Computed values

crystal; symmetry; system; method; remark; result; experiment
TaHfN3; R-3, No. 148; (01-12) face; DFT-r2SCAN; -; ionization potential 4.96 eV; -
B2 ZnY; -; -; DFT-r2SCAN; -; energy of formation -0.39 eV per atom; formation enthalpy = -89.79 kJ/mol, or -0.4653 eV/atom (powder, 298 K, zinc vapour pressure by dew point)
TeSe2; C2, No. 5; -; r2SCAN+rVV10; -; net moment 0.00 μB per atom; -
Cd5Mg17CuTlS24; P1, No. 1; -; r2SCANh; -; calculated band gap with spin-orbit coupling 1.76 eV; -
TaLu3O7; P21/c, No. 14; -; DFT-r2SCAN; -; energy of formation -3.67 eV per atom; -
CuEr2KS4; Cmcm, No. 63; (001) face; DFT-r2SCAN; -; surface energy 0.56 J/m²; -
RuAg24Sb7O32; C2, No. 5; -; DFT-r2SCAN; the magnetic order is undecided; "largest atomic moment 1.44 μB; magnetisation 0.04 T; lead of parallel spins over the best other order 0.0 meV per magnetic atom"; -
SrPbV2O8; C2/c; -; r2SCAN+U; -; volume 15.4 Å³ per atom; -
WBa3N4; Pbca, No. 61; -; DFT-r2SCAN; -; "density 6.24 g/cm³; energy above competing phases -193 meV/atom; cohesive energy 5.29 eV/atom"; -
TiThGaBaN3; Cmcm, No. 63; -; DFT-r2SCAN; -; "shear modulus 49 GPa; Young's modulus 124 GPa"; -
In9Sn7OTe15; R3m; (02-21) surface; DFT-r2SCAN; on the In4Sn4Te7 side of (02−21), O next to In, H to O; energy of H2O's fragments side by side in r2SCAN -1.01 eV; -
Pt2Zn; P2/m; (20-3) surface; DFT-r2SCAN; -; work function 5.24 eV; -
SnZr2N; P63/mmc, No. 194; -; DFT-r2SCAN; -; "density 7.56 g/cm³; energy above competing phases 54 meV/atom; cohesive energy 6.08 eV/atom; states at Fermi level 0.42 per eV per atom"; -
GaAsSe; P3m1; -; DFT-r2SCAN; -; "density 4.68 g/cm³; energy above competing phases 42 meV/atom; cohesive energy 3.20 eV/atom"; -
TiGa2O5; Pnma, No. 62; -; DFT-r2SCAN; -; energy of formation -2.44 eV per atom; -
Al12Co10BaLi7; Amm2, No. 38; -; DFT-r2SCAN; -; "density 4.00 g/cm³; cohesive energy 3.80 eV/atom; states at Fermi level 0.349 per eV per atom"; -
Cd5Mg7O12; P-3m1, No. 164; -; DFT-r2SCAN; -; bulk modulus 156 GPa; -
Ta8Zr3C7; P-3m1, No. 164; -; DFT-PBEsol; -; bulk modulus 257 GPa; -
kesterite copper zinc silicon sulfide; -; Ni_Cu; the study of a defect (r2SCAN, along one configuration coordinate); -; "room-temperature width of the acceptor's emission band 0.26 eV; defect's Huang-Rhys factor 6.5"; -
PbLa31O32Se8S16; Pmm2; -; DFT-r2SCAN; -; "density 5.67 g/cm³; energy above competing phases 24 meV/atom; cohesive energy 6.28 eV/atom"; -
Ca2BaTe3; P-3m1, No. 164; (01-14) face; r2SCAN+rVV10; -; surface energy 0.42 J/m²; -
Ca4CN4; Pnma, No. 62; -; r2SCAN+rVV10; -; bulk modulus 70 GPa; -
ScAuS2; R-3m, No. 166; H_i; the study of a defect (r2SCAN, against HSE06's band edges); -; defect's formation energy in mid-gap, under the growth that favours it 1.76 eV; -
Ca5CuO6; C2/m; -; r2SCAN+U+rVV10; -; energy of formation -2.82 eV per atom; -
Pd2Ba3O4Br2; I4/mmm, No. 139; -; r2SCAN+rVV10; -; bulk modulus 63 GPa; -
Hg2MgS3; Imm2, No. 44; -; the study of doping limits (r2SCAN+rVV10, against HSE06's band edges); -; "n-type doping limit below the conduction-band bottom -0.34 eV; p-type doping limit above the valence-band top 0.31 eV"; -
VTiO4; P-421m, No. 113; -; r2SCAN+U; -; net moment 0.00 μB per atom; -
NbLa2LiO6; P21/c, No. 14; (10-1) face; DFT-r2SCAN; -; surface energy 0.94 J/m²; -
Al2Ca2Ge2Te; R-3m, No. 166; start: HSE06; GW (G0W0 from HSE06); -; calculated band gap 0.60 eV; -
CaNiGe3; Pm-3n; -; DFT-r2SCAN; -; energy of formation -0.35 eV per atom; -
lutetium sulfide (Lu2S3); R-3m, No. 166; -; r2SCAN+D4; -; volume 23.9 Å³ per atom; -
MgNaSbO4; I-42d, No. 122; -; DFT-HSE06; -; calculated least direct gap 4.02 eV; -